Calculated properties

At the WC level, Hg2CrO4 (I4/mmm) shows an average DOS within approximately ±0.2 eV of the Fermi level of 0.308 states/eV per atom, a spin polarization near the Fermi level of 20.78 % and a maximum local spin moment of 0.998 μB.

At the DFT-r2SCAN level, ordered Ta0.75Nb0.25C (C2/m, monoclinic) shows an average DOS within approximately ±0.2 eV of the Fermi level of 0.322 states/eV per atom.

According to DFT-PBEsol, PtAuNi2Si2 (P3m1, trigonal) has an average DOS within approximately ±0.2 eV of the Fermi level of 0.353 states/eV per atom.

According to DFT-PBE, PbSiCSn (P3m1, trigonal) (on the lattice of GeSiCSn) has an average DOS within approximately ±0.2 eV of the Fermi level of 0.323 states/eV per atom.

According to MS2, ZrSi3C4 (Pmm2, orthorhombic) has an average DOS within approximately ±0.2 eV of the Fermi level of 0.128 states/eV per atom.

According to AM05, RuVO4 (Cmmm, orthorhombic) has an average DOS within approximately ±0.2 eV of the Fermi level of 0.586 states/eV per atom.

According to SCAN, Ti2SiGe3 (C2) (-1% uniaxial strain along [001]) has an average DOS within approximately ±0.2 eV of the Fermi level of 0.336 states/eV per atom.

At the PW91 level, NbAu (P4/nmm, tetragonal) (on the lattice of NbW) shows an average DOS within approximately ±0.2 eV of the Fermi level of 0.662 states/eV per atom.

At the DFT-r2SCAN level, NbSi3C2Ge2 (P3m1, trigonal) shows an average DOS within approximately ±0.2 eV of the Fermi level of 0.350 states/eV per atom.

According to r2SCAN+D3(BJ)-ATM, ScB3N4 (Imm2, orthorhombic) has an average DOS within approximately ±0.2 eV of the Fermi level of 0.146 states/eV per atom.

According to RPBE, PtAuIn2Ge2 (R-3m, rhombohedral) (on the lattice of PtAuHg2Ge2) has an average DOS within approximately ±0.2 eV of the Fermi level of 0.392 states/eV per atom.

At the DFT-PBE level, AlPt (Pm-3m, cubic) (on the lattice of NiPt) shows an average DOS within approximately ±0.2 eV of the Fermi level of 0.320 states/eV per atom.

At the DFT-PBEsol level, Pb2GeSi5 (Cmm2) (on the lattice of Sn2GeSi5) shows an average DOS within approximately ±0.2 eV of the Fermi level of 0.058 states/eV per atom.

According to DFT-PBE, rutile-type IrO2 (-3% uniaxial strain along [001]) has an average DOS within approximately ±0.2 eV of the Fermi level of 0.473 states/eV per atom.

According to DFT-PBEsol, Hf2Ag (I4/mmm, tetragonal) has an average DOS within approximately ±0.2 eV of the Fermi level of 0.418 states/eV per atom and an average band velocity magnitude at EF of 4.717 10⁵ m/s.

According to BLYP, Mn (Im-3m, cubic) (remark: not the ground state) has an average DOS within approximately ±0.2 eV of the Fermi level of 2.116 states/eV per atom, an average band velocity magnitude at EF of 2.488 10⁵ m/s, a spin polarization near the Fermi level of 60.68 % and a maximum local spin moment of 0.926 μB. Experiment gives Mn (I-43m) an ordered moment of 0.6 μB (for Mn).